Our DFT code (r2SCAN) predicts that Sb in Ge(001) (strain +1%, Δμ_Cl = −0.04 eV) has a surface free energy γ$_{s}$ of 0.267 J/m^2, an average surface stress of -0.0301 N/m, a distance in chemical potential to a phase boundary of 0.79 eV and a seg. energy of -1.12 eV.

r²SCAN predicts that AcCu in Pnma has a mean atomic volume of 27.7 Å³ per atom.

r2SCAN+rVV10 predicts that CeZr$_{3}$Sb in P4/nmm (remark: the magnetic order is undecided) has a largest local moment of 1.26 Bohr magnetons, a saturation magnetization of 0.00 T, a magnitude of the spin polarisation P at the Fermi energy of 0.0 % and a lowest energy among non-FM spin configurations, referenced to FM of -1 meV per magnetic atom.

r²SCAN gives B2 caesium hydride a mean atomic volume of 27.8 Å³ per atom. In experiments on CsH (Fm-3m), the volume is 32.40 Å³/atom (diffraction).

r²SCAN predicts that the (0 0 1) face of Ti$_{2}$Ge$_{2}$SbS in P4/nmm has a vacuum work function of 5.23 eV.

PET-MAD (on structures that it relaxed, not DFT) gives the (10$\bar{1}$0) face of KNa$_{2}$ in P6$_{3}$/mmc a NH$_{3}$ dissociation barrier starting from the gas-phase molecule, with energies and relaxed structures from a machine-learned interatomic potential of 1.15 eV and a ΔE‡(NH$_{3}$* dissociation, MLIP//MLIP) of 1.58 eV.

VASP (PBEsol) gives WS$_{2}$ with a MoS$_{2}$ content of 5% and niobium doping of 10^20.25 cm⁻³, for a growth temperature of 900 °C and an anion share of 0.7 (remark: an upper limit) a log10 of the compensating charge density in cm⁻³ of 12.

r2SCAN+rVV10 gives fluorite-type strontium dibromide a net magnetic moment μ of 0.00 μ_B/atom.

PBEsol line-up and work functions (HSE06 valence edge cancels) gives the Ti/Si(110) interface with an interlayer of 1 atomic layers of BeTe a slope parameter S of 0.15.

r2SCAN+rVV10 predicts that the (1 1 $\bar{2}$) face of SbO(PO$_{4}$) in C2/c has a surface energy γ of 1.29 J/m^2.

RPBE gives the (1 0 0) face of antiperovskite Mn$_{3}$RhN in Pm$\bar{3}$m a RPBE-calculated hydrogen adsorption energy ΔE_H* of -0.52 eV, a RPBE-calculated nitrogen adsorption energy ΔE_N* of -0.49 eV and a ΔE_H* − ΔE_N* (RPBE) of -0.03 eV.

r²SCAN gives NaTlF4 in P4/mmm an E$_{f}$ of -2.38 eV/atom.